{"compound": "Ta₄GeB", "space_group": "P4/mcc", "system": "(110) face", "method": "r²SCAN", "vacuum work function [eV]": 3.99}
{"compound": "chromous orthosilicate (Cr₂SiO₄)", "space_group": "Fddd", "system": "temperature: 300", "method": "Boltzmann equation in the hybrid HSE06", "remark": "without scattering by spins", "average κL at 300 K (HSE06, BTE) [W/(m K)]": 14.72, "lowest directional lattice thermal conductivity at 300 K from the Boltzmann transport equation with HSE06 [W/(m K)]": 6.39, "lattice thermal conductivity anisotropy ratio κ_max/κ_min at 300 K (BTE, HSE06)": 3.59}
{"compound": "Nb₄GaC₂", "space_group": "P6₃/mmc", "system": "(0001) face", "method": "r²SCAN", "vacuum work function [eV]": 4.65}
{"compound": "CuMg₂GaSe₄", "space_group": "I4̄2m", "method": "r2SCAN+rVV10", "lattice thermal conductivity along the most conductive direction at 300 K (BTE, r2SCAN) [W/(m K)]": 6.23}
{"compound": "KNa₂BaFeTi₃Si₄O₁₈", "space_group": "P1", "system": "(001) face", "method": "r2SCAN+U", "surface energy γ [J/m²]": 0.59}
{"compound": "TlScSe₂", "space_group": "R3̄m", "method": "r2SCAN+rVV10", "r2SCAN-BTE κl ∥ a at 300 K [W/(m K)]": 1.95, "κ_lat,b (300 K, BTE, r2SCAN) [W/(m K)]": 1.95, "phonon thermal conductivity along the c axis at 300 K from r2SCAN Boltzmann transport calculations [W/(m K)]": 1.34, "Λ50 at 300 K (phonon BTE, r2SCAN) [nm]": 5.1, "isotropic average of the lattice thermal conductivity tensor at 300 K without isotopic disorder (phonon Boltzmann equation, r2SCAN meta-GGA) [W/(m K)]": 1.76, "τ_4ph⁻¹/τ_tot⁻¹ for heat-carrying modes (r2SCAN-BTE, T = 300 K) [%]": 23.5}
{"compound": "manganese orthotitanate (Mn₂TiO₄)", "space_group": "P4₃22", "method": "r²SCAN", "G-modulus [GPa]": 53, "Young's modulus E [GPa]": 143}
{"compound": "AsSe₂", "space_group": "P2₁", "method": "r2SCAN+rVV10", "calculated EP at the smallest direct gap [eV]": 0.30, "calculated optical absorption edge minus bandgap [eV]": 0.23}
{"compound": "AgMg₂InS₄", "space_group": "Cm", "method": "PBEsol, with HSE06's band energies", "p-type Seebeck coefficient magnitude predicted by that model for 10¹⁸ carriers/cm³ [uV/K]": 600, "hole DOS effective mass from the HSE06 band structure [m0]": 2.90}
{"compound": "Fe3AlH", "space_group": "Pm-3m", "method": "r2SCAN, Reuss's bound at 300 K", "Reuss bulk modulus KR at 300 K (r2SCAN) [GPa]": 143.2}
{"compound": "MgPd₃Sn", "space_group": "Cmcm", "method": "r²SCAN", "rms group velocity of electrons at the Fermi energy [10⁵ m/s]": 8.75, "ωp,a [eV]": 6.42, "ωp (E ∥ b) [eV]": 4.61, "ωp,c [eV]": 7.02}
{"compound": "CuHg₂InSe₄", "space_group": "Cm", "method": "r2SCAN+rVV10", "mean atomic volume [Å^3/atom]": 26.4}
{"compound": "Sc₂Ni₂In", "space_group": "P4/mbm", "method": "PBEsol with the coupling to phonons", "Sommerfeld coefficient [mJ/(mol K²)]": 7.70}
{"compound": "Ba₂MnZn₂As₂O₂", "space_group": "I4/mmm", "method": "r2SCAN, with independent particles", "imaginary refractive index k of the film at 193 nm": 2.06, "n (film, λ = 193 nm)": 1.33}
{"compound": "CaAs", "space_group": "P6̄2m", "method": "r²SCAN", "mean atomic volume [Å^3/atom]": 26.4, "experiment": "volume = 26.39 Å³/atom (diffraction)"}
{"compound": "CuZnW₂O₈", "space_group": "P1", "system": "gap: HSE06, wavelength: 589, thickness: 100", "method": "r2SCAN+U with independent particles and HSE06's gap", "polarization-dependent absorption edge shift [eV]": 0.04, "α(589 nm) [per μm]": 0.00, "photovoltaic efficiency limit for an absorber thickness of 100 nm [%]": 0.2, "electronic contribution to the relative permittivity at the independent-particle level": 4.61, "Abbe number Vd": 29.2}